Calculated properties

HSEsol run on Bi2RuFeO6 [R3] (remark: doubtful) finished: calculated energy gap = 0.00 eV
DFT-PBEsol run on PbSbS2Br [C2/m], +2% uniaxial strain along [100] finished: calculated energy gap = 1.23 eV
HSE06@PBE run on CdMgC2S6 [R-3], +1% biaxial strain in the (0001) plane, other dimensions held finished: calculated energy gap = 1.83 eV
PBE+SOC run on rock-salt YN (remark: doubtful: the gap is so narrow that the bands may be crossed or inverted) finished: calculated energy gap = 0.14 eV [experimental value: band gap = 1.5 eV]
DFT (LDA) run on Mg2SiGeO6 [Cm] finished: calculated energy gap = 3.22 eV
HSEsol run on HfI4 [P2/c] finished: calculated energy gap = 2.79 eV
HSEsol run on Na12Au2CuAgO8 [Amm2], -3% biaxial strain in the (001) plane, other dimensions held finished: calculated energy gap = 3.03 eV
revPBE+D3(BJ)+U run on MgZnO2 [R-3m] finished: calculated energy gap = 3.68 eV [experimental value: MgZnO2 (alloy, P63mc): band gap = 4.5 eV (film)]